Calculated properties

SevenNet-0 (machine-learned potential) run on In₂GaAlO₆ in R3, rhombohedral, biaxial ε_∥ = +1%, (0001) plane finished: volume per atom = 11.4 Å³ per atom
GFN1-xTB (tight binding) run on NbW₃S₈ in P-6m2, hexagonal finished: volume per atom = 16.9 Å³ per atom
DFT (PBE) run on ScRuCd2 in Fm-3m finished: volume per atom = 18.8 Å³ per atom
PET-OMat-S (machine-learned potential) run on IrPtSi₂ in Pmn2₁, orthorhombic, -1.5% [010] uniaxial strain finished: volume per atom = 14.8 Å³ per atom
DFT (PBEsol) run on HfGeO4 in P-4m2 finished: volume per atom = 10.4 Å³ per atom; vs measured: HfGeO4 (I41/a): volume 10.34 Å³/atom (diffraction)
DFT (PBE) run on BaSiSO₆ in F-43m, cubic finished: volume per atom = 10.9 Å³ per atom
DFT (PBEsol) run on rock-salt NiH finished: volume per atom = 6.2 Å³ per atom
rigid-ion Morse (force field) run on MgZn₃O₄ in Pmm2, orthorhombic, +0.8% [100] uniaxial strain finished: volume per atom = 11.8 Å³ per atom